{"formula": "C6HF5O", "sg": "Cc", "xc": "PET-OMat-S+D3(BJ) (machine-learned potential)", "atomic volume [Å³ per atom]": 12.0, "measured": "volume = 12.02 Å³/atom (292 K, diffraction)"}
{"formula": "trigonal CoAu3Ta4", "sg": "#164", "xc": "r2SCAN meta-GGA", "atomic volume [Å³ per atom]": 19.0}
{"formula": "tetragonal Cs2SI2Br4", "sg": "#139", "xc": "DFT (PBEsol)", "atomic volume [Å³ per atom]": 34.8}
{"formula": "orthorhombic ZnGeAs2", "sg": "#25", "xc": "DFT (PBEsol)", "atomic volume [Å³ per atom]": 22.4, "measured": "ZnGeAs2 (I-42d): volume = 22.40 Å³/atom (diffraction)"}
{"formula": "cubic MnRuPt6", "sg": "#225", "xc": "SevenNet-l3i5 (machine-learned potential)", "atomic volume [Å³ per atom]": 15.2}
{"formula": "rhombohedral AgYPo2", "sg": "#166", "xc": "PET-MAD-S 1.6 (machine-learned potential)", "atomic volume [Å³ per atom]": 31.6}
{"formula": "tetragonal TiNi2Ga", "sg": "#123", "case": "biaxially strained by -1.6% in the (001) plane", "xc": "PET-OMat-S (machine-learned potential)", "atomic volume [Å³ per atom]": 12.9, "measured": "unstrained TiNi2Ga (Fm-3m): volume = 12.71 Å³/atom (diffraction)"}
{"formula": "rhombohedral TaSe2", "sg": "#166", "case": "biaxially strained by -1.6% in the (0001) plane", "xc": "rev-vdW-DF2", "atomic volume [Å³ per atom]": 21.8, "measured": "unstrained TaSe2 (P63/mmc): volume = 21.67 Å³/atom (diffraction)"}
{"formula": "orthorhombic CaCdCu4O6", "sg": "#25", "case": "biaxially strained by +1% in the (001) plane", "xc": "DFT (PBEsol)", "atomic volume [Å³ per atom]": 12.0}
{"formula": "Li2UO4", "sg": "Cmmm", "xc": "DFT (PBEsol)", "atomic volume [Å³ per atom]": 12.7, "measured": "Li2UO4 (Pnma): volume = 11.73 Å³/atom (diffraction)"}
{"formula": "monoclinic C4O2Se4", "sg": "#14", "case": "under 3 GPa pressure", "xc": "r²SCAN+D3(BJ)", "atomic volume [Å³ per atom]": 16.2}
{"formula": "orthorhombic Mo4Ge3Sn", "sg": "#38", "case": "under 1 GPa pressure", "xc": "OFR2", "atomic volume [Å³ per atom]": 19.8}
{"formula": "hexagonal CdBrI", "sg": "#186", "case": "under 4 GPa pressure", "xc": "r²SCAN+D3(BJ)", "atomic volume [Å³ per atom]": 28.6}
{"formula": "hexagonal Zr4GaSiC2", "sg": "#187", "xc": "PET-OMat-S (machine-learned potential)", "atomic volume [Å³ per atom]": 16.7}
{"formula": "tetragonal Ta2Pd2AlIn", "sg": "#115", "xc": "DFT (PBEsol)", "atomic volume [Å³ per atom]": 18.7}
{"formula": "NbCo4Ti5", "sg": "P4/mmm", "case": "at 3 GPa", "xc": "CHGNet 0.3.0 (machine-learned potential)", "atomic volume [Å³ per atom]": 13.8}